First-principles data

formula	space group	case	theory	remark	result	expt.
Ba3RuFe2O9	P-3m1, No. 164	-	DFT-PBEsol	-	density of states within about 0.4 eV of the Fermi level 0.438 states/eV per atom; spin polarisation near the Fermi level 27.08 %; largest spin moment on one atom 2.949 μB	-
ordered SnS1.5Se0.5	P-1, No. 2	-3.6% equibiaxial strain in (001)	DFT (LDA)	doubtful: the gap is so narrow that the bands may be inverted	mean electron effective mass 0.33 electron masses	-
Hf3ScBi2As2	P3m1, No. 156	-	DFT-PBEsol	-	volume 22 Å³ per atom	-
NbMo2Pt2Al6	Cm	-	DFT-r2SCAN	-	formation energy -0.4 eV per atom	-
BaPd3Ni2	P6/mmm, No. 191	-	PET-OMat-S (machine-learned potential)	-	bulk modulus 99 GPa	-
urea (CH4N2O)	P-421m	at 2 GPa	HSE06+BSE	-	binding energy of the lowest direct exciton 2.246 eV; energy of the lowest bright exciton 5.661 eV; refractive index at 589 nm with excitons 1.695	CH4N2O (P-421m) at ambient pressure: refractive index 1.484 (at 589 nm, in the basal plane, mineralogical optical data)
Ba2NiPdO6	R3, No. 146	-	PET-OMat-S (machine-learned potential)	without LO-TO splitting	highest zone-center phonon frequency 571 cm⁻¹	-
CoAu5In2Bi2	P3m1, No. 156	under an applied pressure of 0.5 GPa	DFT-r2SCAN	doubtful	density of states within about 0.2 eV of the Fermi level 0.420 states/eV per atom	-
BeAl2SiN4	I-42m, No. 121	-	PET-OMat-S (machine-learned potential)	-	bulk modulus 204 GPa	-
TiPt3Au2	Cmmm, No. 65	-	DFT-PBEsol	-	elastic Debye temperature 279.8 K	-
YbCl2	Pnnm, No. 58	cell parameters taken from YbBr2	DFT-PBEsol	4f levels left out	shear modulus (Hill average) 12.94 GPa; Young's modulus (Hill average) 30.90 GPa; Poisson's ratio (Hill average) 0.194; longitudinal speed of sound in a polycrystal 2.783 km/s; transverse speed of sound in a polycrystal 1.715 km/s	-
cation-ordered orthorhombic ZnTiN2	-	-	DFT-r2SCAN	-	mean electron effective mass 0.96 electron masses	-
LuLi4	I4/m, No. 87	-	DFT-r2SCAN	-	bulk modulus 20 GPa	-
SrMg2Cu2	I4/mmm, No. 139	-	DFT-r2SCAN	-	bulk modulus 47 GPa	-
NiPt2PdSi4	Pm, No. 6	-	DFT-r2SCAN	doubtful: it includes the strain energy of another functional's geometry	formation energy -0.6 eV per atom	-
Cs4InCuAs2	C2/m, No. 12	-	DFT-PBEsol	-	formation energy -0.2 eV per atom	-
Ta2Pd2AlIn	P-4m2, No. 115	-	DFT-HSE06	-	formation energy -0.3 eV per atom	-
PtPd2Zn6	C2/m	-2.25% biaxial strain in the (001) plane	DFT-r2SCAN	-	lattice constant a 8.734 Å; lattice constant b 3.784 Å; lattice constant c 8.110 Å; density 10.64 g/cm³; mean distance to the nearest neighbour 2.592 Å; shortest distance from Pd to its first shell of neighbours 2.572 Å	-
Y3PBi2	P-3m1	-	DFT-r2SCAN	-	formation energy -1.3 eV per atom	-
TiNbSn2As2	P4mm, No. 99	-	DFT-HSE06	-	lowest optical phonon at the zone centre (negative if imaginary) 48.28 cm⁻¹	-
NdOI	P4/nmm, No. 129	-	MS0	-	net magnetic moment 1.0 μB per atom	-
NiMo	Pm-3m, No. 221	-	revTPSS	-	density of states within about 0.2 eV of the Fermi level 1.529 states/eV per atom; mean Fermi velocity 3.370 10⁵ m/s	-
SrP	C2/m, No. 12	-	DFT-r2SCAN	-	density 3.133 g/cm³; mean distance to the nearest neighbour 2.738 Å; lattice constant a 15.36 Å; lattice constant b 4.491 Å; lattice constant c 7.458 Å; β of the conventional cell 102.1 °	-
CClN	Pmmn, No. 59	under an applied pressure of 4.5 GPa	DFT (LDA)	-	hole mass (harmonic mean over directions) 1.608 m_e	-